Computed values

Formula & Symmetry & Case & observed & Functional & Remark & Result \\
\hline
tetragonal Al$_2$RhRu & #123 & neutral $\mathrm{v_{Ru}}$, 32-atom supercell, elemental reference states & - & DFT-PBEsol & - & energy of formation 1.78 eV \\
ilmenite-type TaLiO$_3$ & - & - & TaLiO3 (R3c): band gap = 4.8 eV (powder, UV-vis diffuse reflectance) & DFT-PBEsol & - & calculated VBM–CBM gap 4.39 eV \\
monoclinic SiO$_2$ (010) surface & #9 & 8.8 Å thick film & SiO2 (phase not stated): mean surface energy = 0.3 J/m² & RPBE & doubtful: it includes the strain energy of another functional's geometry & surface energy per unit area 1.61 J m-2 \\
rhombohedral ZnGaInO$_4$ & #160 & - & ZnGaInO4 (R-3m): band gap = 3.27 eV (powder, optical gap) & HSE06@PBE & - & calculated largest E$_g$ near the Fermi energy 3.066 eV; calculated gap between the highest occupied and lowest unoccupied levels 3.066 eV \\
SnO & Pmn21 & - & SnO (P4/nmm): band gap = 0.7 eV (indirect, approximate) & revPBE+D3 & - & calculated largest E$_g$ near the Fermi energy 1.256 eV; calculated gap between the highest occupied and lowest unoccupied levels 1.256 eV \\
Li4SSe & R-3m & (11-20) surface, 8.3 Å film & - & hybrid DFT (HSE06) & - & calculated minimum direct band gap 4.179 eV \\
CdZn4O5 & Cm & neutral Zn vacancy (site 2 of 4), 30-atom cell, from the pure elements & - & MACE-MPA-0 (machine-learned potential) & - & energy of formation 4.99 eV \\
TaNbS4 & - & sheet & - & DFT-PBEsol & - & vacuum work function 5.21 eV \\
monoclinic In$_4$Te$_2$SeS & #8 & 2D sheet, number of layers: 2 & - & rev-vdW-DF2 & - & effective mass of electrons 0.15 m_e \\
tetragonal Ni$_6$CoMn & #123 & - & - & DFT-PBEsol & - & average DOS within approximately ±0.4 eV of the Fermi level 1.153 states/eV per atom; near-E$_F$ spin polarization -47.54 %; maximum atom-resolved spin moment 3.159 μB \\
NiP2O6 & P-31m & (11-20) surface, 6.7 Å film & - & DFT-PBEsol & not the ground state & CBM depth below vacuum 6.05 eV \\
monoclinic Sb$_2$STe$_2$ & #11 & - & - & DFT-PBE & - & density ρ 5.336 g/cm³; average nearest-neighbor distance 2.773 Å; a 7.310 Å; unit-cell edge length b 4.211 Å; cell length c 10.99 Å; β (conventional cell) 102.4 ° \\